Computed values

We ran LDA on ordered Cd0.6Zn0.4Se (I-4m2) and found that its atomic volume is 24.7 Å3/atom.

We ran r2SCAN+D3(BJ) on C7H4Br2O (P2_1/m) (+3% (010) biaxial strain) and found that its atomic volume is 13.3 Å3/atom. In the lab, unstrained C7H4Br2O (P21/m) shows a volume of 12.96 Å³/atom (123 K, diffraction).